Simulation summary

Formula  Space group  System  Functional  Remark  Result  experimental value
CoPd$_{2}$Fe  Cm  -  MACE-MPA-0 (machine-learned potential)  without LO-TO splitting  top zone-centre optical mode 219 cm-1  -
IrNiSi$_{2}$  Pmn2$_{1}$  -  PET-OMat-S (machine-learned potential)  -  Voigt–Reuss–Hill shear modulus 83.11 GPa; Hill-averaged Young's modulus 216.9 GPa  -
CuSn$_{4}$  Ccce  biaxial ε$_{∥}$ = +1%, (001) plane  RPBE  -  strain energy 1.326 meV atom⁻¹; half-trace of the in-plane stress tensor (compression negative) 0.757 GPa  -
TaPtS$_{4}$  P2/m  -  r2SCAN+D3(BJ)  -  formation energy per atom -0.75 eV per atom  -
HfZrTiN$_{3}$  I4mm  -  DFT (r2SCAN)  -  electronic density of states near the Fermi level (within about 0.2 eV) 0.335 states/eV per atom  -
AuIn2  Fm-3m  -  DFT-PBEsol  -  electronic density of states near the Fermi level (within about 0.2 eV) 0.347 states/eV per atom; average electron speed at the Fermi level 11.40 10⁵ m/s; Voigt–Reuss–Hill shear modulus 22.15 GPa; Hill-averaged Young's modulus 60.19 GPa; elastic stiffness coefficient c$_{11}$ 95.54 GPa; elastic stiffness coefficient c$_{12}$ 58.56 GPa  -
CuWO4  P-1  +1% uniaxial strain along [010]  DFT-PBE  -  cell volume per atom 11.9 Å³ per atom  unstrained CuWO4 (P-1): volume = 11.02 Å³/atom (diffraction)
InGa$_{2}$Al$_{3}$P$_{6}$  Cm  -  DFT-PBEsol  -  shortest P–neighbor distance in the first coordination shell 2.342 Å; distance from P to its farthest first-shell neighbor 2.529 Å  -
Ba$_{2}$SnTiO$_{6}$  P4/mmm  +1% [100] uniaxial strain  DFT-PBEsol  -  strain energy 0.908 meV atom⁻¹; uniaxial tensile stress (negative in compression) 2.334 GPa  -
CdHgZnTe$_{3}$  Imm2  -  revPBE  doubtful: the gap is so narrow that the bands may be inverted  hole effective mass (harmonic mean over directions) 0.072 mₑ  -
WTi$_{2}$  I4/mmm  biaxial ε$_{∥}$ = +0.75%, (001) plane  PET-OMAD-S (machine-learned potential)  -  strain energy 0.614 meV atom⁻¹; half-trace of the in-plane stress tensor (compression negative) 0.803 GPa  -
SnSi$_{11}$  C222  biaxial ε$_{∥}$ = -1.5%, (001) plane  DFT (r2SCAN)  -  cell volume per atom 15.9 Å³ per atom  -